Calculated properties

When Al3In2AsSb4 (R3m) is calculated with r2SCAN+SOC, the volume is 30.3 Å³/atom. When W4TaHfC4 (P2/m) is calculated with SG4, the formation energy is -0.37 eV/atom. We ran HSE06 on magnesium silicofluoride (Fm-3m) and found that its calculated smallest direct gap is 9.953 eV, its shear modulus (Hill average) is 52.07 GPa, its Young's modulus (Hill average) is 131.9 GPa, its elastic constant C11 is 221.8 GPa, its elastic constant C12 is 30.25 GPa and its elastic constant C44 is 33.76 GPa. We ran PET-MAD-S 1.6 (machine-learned potential) on CdPbSe2 (R-3m) and found that its elastic constant C44 is 28.21 GPa, its Poisson's ratio (Hill average) is 0.319, its longitudinal speed of sound in a polycrystal is 3.423 km/s, its transverse speed of sound in a polycrystal is 1.765 km/s and its elastic Debye temperature is 198.4 K. We ran r2SCAN on TiZr2Sb (P4/mmm) and found that its resistivity times mean free path, ρλ (in the basal plane) is 11.72 10⁻¹⁶ Ω m² and its resistivity times mean free path, ρλ (along c) is 10.77 10⁻¹⁶ Ω m². In the lab, CdS (F-43m) shows a highest zone-centre phonon of 246 cm⁻¹ (film, 4.1 nm, 100 K, in situ resonant Raman). When rocksalt cadmium(II) sulfide (biaxially strained by -1% in the (110) plane) is calculated with MACE-MPA-0 (machine-learned potential) (remark: without LO-TO splitting), the highest zone-center phonon frequency is 144 cm-1. When Ag3AsO4 (P-43n) (+3% biaxial strain in the (001) plane, other dimensions held) is calculated with SCAN, the density of states within about 0.4 eV of the Fermi level is 0.233 states/eV per atom. We ran r2SCAN on In3AlAs2Sb2 (Pmm2) and found that its calculated smallest direct gap is 0.268 eV. When selenium(IV) oxide (P4_2/mbc) (biaxially strained by -1% in the (001) plane) is calculated with r2SCAN+D3(BJ), the energy relative to the unstrained cell is 0.578 meV/atom and the mean in-plane stress, positive in tension is -0.652 GPa. When Sn3Se2I2 (C2/m) is calculated with PET-OMAD-S (machine-learned potential) (remark: doubtful: it relaxed to a cell whose proportions differ from the given one's by over 8%), the volume is 33.2 Å³/atom. When Na2LiSb (F-43m) is calculated with MACE-MPA-0 (machine-learned potential), the longitudinal speed of sound in a polycrystal is 3.961 km/s, the transverse speed of sound in a polycrystal is 2.187 km/s and the elastic Debye temperature is 254.7 K. We ran PBEsol on Hf2CB (I4_1/amd) and found that its phonon-limited resistivity at 300 K is 8.2 μΩ cm.